According to DFT (PBEsol), CoZnO2 in P3m1 (-2% biaxial strain in the (0001) plane) (remark: not the ground state) has an average Fermi velocity of 1.284 10⁵ m/s, an electron spin polarization in an energy window around EF of -51.18 % and a highest spin magnetic moment among all atomic sites of 2.308 μB. According to GW (G0W0 from PBE), InBN2 in P3m1 (on the lattice of GaBN2) has a computed band gap Eg of 2.59 eV. At the DFT (PBE) level, Y3Sc4InN8 in Pm (at 3 GPa) shows an average volume per atom of 12.7 A^3/atom. According to DFT (PBE), ordered Sc0.5Ga0.5N in C2/m (in the unit cell of ScInN2) has an electron effective mass m* of 0.11 m₀. According to BLYP, cubic PbTiO3 in Pm-3m has an energy difference ΔE with respect to the R3m phase of 21.14 meV/atom. According to DFT (PBEsol), CsCl-type RuTi (at a pressure of 2.5 GPa) has a length of lattice vector a of 3.034 Å, a ρ_calc of 8.856 g/cm3, an avg. NN distance rNN of 2.627 Å, a min. Ti–1NN distance of 2.627 Å, a longest Ti bond length in the first coordination shell of 2.627 Å and a (V − V0)/V0 of -1.046 %. In experiments on RuTi (CsCl type, Pm-3m) at ambient pressure, a = 3.06 Å. At the DFT-LDA level, CuIn2SnO6 in P-6m2 (at 5 GPa) shows a D(E) averaged from about 0.2 eV below to about 0.2 eV above EF of 0.250 states/eV per atom, an electron spin polarization in an energy window around EF of 57.27 % and a highest spin magnetic moment among all atomic sites of 0.556 μB. According to PET-OMat-S (machine-learned potential), double perovskite O6Sr2WZn in P21/c ((001)-plane biaxial strain: +1.5%, cell clamped out of plane) has an E(ε) − E(0) of 4.819 meV/atom and an avg. in-plane stress (+ = tension) of 3.764 GPa. At the MEAM (force field) level, AlN in F-43m (uniaxial [111] strain of +2.4%) shows an average volume per atom of 10.5 A^3/atom. When unstrained AlN (P63mc) is measured, the volume is 10.43 Å³/atom (diffraction). At the DFT (PBE) level, NbO4Y in P2/c shows a computed band gap Eg of 3.39 eV. When NbO4Y (C2/c) is measured, the band gap is 4.1 eV (powder, absorption edge and luminescence excitation). At the WC level, TeSe3 in P4/mmm shows a D(E) averaged from about 0.4 eV below to about 0.4 eV above EF of 0.575 states/eV per atom. According to DFT (PBEsol), AlB3N4 in P-43m has a formation energy of -1.12 eV per atom. According to DFT-LDA, Ti4MoN5 in P-6m2 has a D(E) averaged from about 0.2 eV below to about 0.2 eV above EF of 0.734 states/eV per atom. According to DFT (PBEsol), ordered Cd0.2Hg0.2Zn0.6Te in Cm has a formation energy of -0.34 eV per atom. According to DFT (PBE), AsIn2N in P-4m2 has an isotropic shear modulus μ (Hill approximation) of 25.04 GPa, a Hill Young's modulus EH of 67.40 GPa, a C11 of 103.0 GPa, a C12 of 56.91 GPa, a C13 of 60.77 GPa and a C33 of 93.19 GPa. According to GW (G0W0 from PBE), YInGa2O6 in R3 has a computed band gap Eg of 4.05 eV.